DFT results

Q: What does DFT-r2SCAN give for I on the Se site (next to 4 Cd) in trigonal Cd3 Hg3 S4 Se2 [P3m1] (1 in 6)?
A: The lattice parameter a is 4.278 angstrom, the c is 20.92 angstrom, the ⟨d⟩ from the doped site to its 4 NNs is 3.037 angstrom and the atomic volume change ΔΩ/Ω0 is 2.515 %.

Task: estimate the DFT-r2SCAN result for thortveitite-type Mn2V2O7.
Answer: maximum spin magnetic moment on a single atom 4.162 μ_B
When Mn2V2O7 (alpha, triclinic, P-1) is measured, the ordered moment is 5.19 μB (single crystal, for Mn, 4 K, single-crystal neutron diffraction refinement).

Q: What does TASK give for tetragonal Au2 Br1 I1 [P42cm]?
A: The harmonic mean of the directional hole effective masses is 0.646 m₀.

Task: estimate the DFT (LDA) result for rhombohedral Ga3 Hf2 W1 [R-3m].
Answer: density of electronic states g(E) within roughly 0.4 eV on either side of the Fermi level 0.543 states/eV per atom